Simulation summary

At the MACE-MPA-0+D3(BJ) (machine-learned potential) level, CaPbCdO2I2 (Cm) shows a volume of 24.5 Å³ per atom. According to HSE06+D3(BJ), trigonal HfTaSnSe6 (P3m1) has a volume of 22.8 Å³ per atom. At the PBEsol level, hexagonal ZnTe (P6422) (-2.4% uniaxial strain parallel to [1-100]) shows a volume of 24.8 Å³ per atom. When unstrained ZnTe (F-43m) is measured, the volume is 28.08 Å³/atom (diffraction). At the PBEsol level, hexagonal WNb3C4 (P-6m2) shows a volume of 11.1 Å³ per atom. According to PBEsol, tetragonal Mg4RhAg (P4/mmm) has a volume of 17.8 Å³ per atom. At the PET-OMat-S (machine-learned potential) level, tetragonal LaY2In3 (P4/mmm) shows a volume of 28.0 Å³ per atom. According to optB88-vdW, tetragonal RhCu4 (I4/m) has a volume of 12.4 Å³ per atom. According to optB88-vdW, tetragonal La3ZnIn2 (P4/mmm) has a volume of 29.2 Å³ per atom. At the OFR2 level, white tin (Sn) ((100) biaxial strain, ε = +1.6%) shows a volume of 27.3 Å³ per atom. Measurements on unstrained Sn (I41/amd) find a volume of 27.06 Å³/atom (298 K, diffraction). According to PBEsol, tetragonal TaPd2Ni (P4/mmm) ((001) biaxial strain, ε = -1.2%) has a volume of 13.9 Å³ per atom. At the HSEsol level, Ge4As7N (R3) shows a volume of 18.4 Å³ per atom. At the BEEF-vdW level, MgCu2ZnGa2 (P-3m1) shows a volume of 15.8 Å³ per atom.